- tetragonal BaRh2Sb2 (space group I4/mmm): PBEsol atomic volume 24.0 Å³/atom
- GeSi2N4 (space group Fd-3m): r²SCAN atomic volume 8.8 Å³/atom
- hP12-tungsten diboride: SevenNet-l3i5 (machine-learned potential) atomic volume 9.3 Å³/atom; vs lab value: volume = 8.91 Å³/atom (diffraction)
- tetragonal barium peroxide (space group I4_1/amd): LDA atomic volume 22.7 Å³/atom; vs lab value: BaO2 (I4/mmm): volume = 16.33 Å³/atom (diffraction)
- hexagonal lead(II) telluride (space group P6_3/mmc), ε_biax = -2.4% in the (11-20) plane: TM atomic volume 33.8 Å³/atom; vs lab value: unstrained PbTe (Fm-3m): volume = 33.60 Å³/atom (diffraction)
- tetragonal Mg2La3In (space group P4/mmm): PBEsol atomic volume 29.8 Å³/atom
- Ta2Si (space group I4/mcm), +1.2% biaxial strain in the (110) plane: PBEsol atomic volume 16.1 Å³/atom
- tetragonal magnesium boron nitride (space group P4/mmm), ε_biax = -1% in the (001) plane: LDA atomic volume 10.3 Å³/atom; vs lab value: unstrained Mg3BN3 (P63/mmc): volume = 12.46 Å³/atom (diffraction)
- orthorhombic BeHg3S2Se2 (space group Fmm2): TM atomic volume 23.8 Å³/atom
- hcp iron (space group P6_3/mmc), ε_biax = +1.5% in the (11-20) plane: EAM (force field) atomic volume 12.4 Å³/atom; vs lab value: unstrained Fe (Im-3m): volume = 11.64 Å³/atom (10 K, diffraction)
- ScBiO3 (space group Cc): PET-OMat-S (machine-learned potential) atomic volume 14.1 Å³/atom; vs lab value: ScBiO3 (C2): volume = 13.73 Å³/atom (diffraction)
- tetragonal HgZnTe2 (space group I-42d), at 3 GPa: PET-OMAD-S (machine-learned potential) atomic volume 29.3 Å³/atom
- rhombohedral Sn5S4Te (space group R-3m): PET-OMat-S (machine-learned potential) atomic volume 26.4 Å³/atom
- Sc2FeRuIn2 (space group Amm2), +2.4% uniaxial strain along [100]: HSE06 atomic volume 17.9 Å³/atom
- tetragonal RbAgC2 (space group P4/mmm): PBE0 atomic volume 27.5 Å³/atom
- triclinic Rb3GaF6 (space group P-1): PBEsol atomic volume 18.1 Å³/atom
- monoclinic Cd2Mg3ZnS6 (space group Cm): GAM atomic volume 23.8 Å³/atom
- orthorhombic YAgTeSe (space group Cmm2): r²SCAN atomic volume 27.1 Å³/atom
- cesium silver bismuth chloride double perovskite (space group Fm-3m): WC atomic volume 30.6 Å³/atom; vs lab value: volume = 31.43 Å³/atom (293 K, diffraction)
- tetragonal Al4Ge (space group I4/m): LDA atomic volume 16.3 Å³/atom
- rhombohedral Ba2CdTeO6 (space group R-3), ε_biax = +1.2% in the (0001) plane: SevenNet-0+D3(BJ) (machine-learned potential) atomic volume 15.1 Å³/atom
- Sr2Zn3 (space group P-3m1): r²SCAN atomic volume 29.7 Å³/atom
- monoclinic Ba2V3O9 (space group P2_1), ε_biax = +1% in the (001) plane: r²SCAN atomic volume 15.1 Å³/atom; vs lab value: unstrained Ba2V3O9 (P21): volume = 14.70 Å³/atom (diffraction)
- monoclinic BaSrScNbO6 (space group Cm): r²SCAN atomic volume 13.6 Å³/atom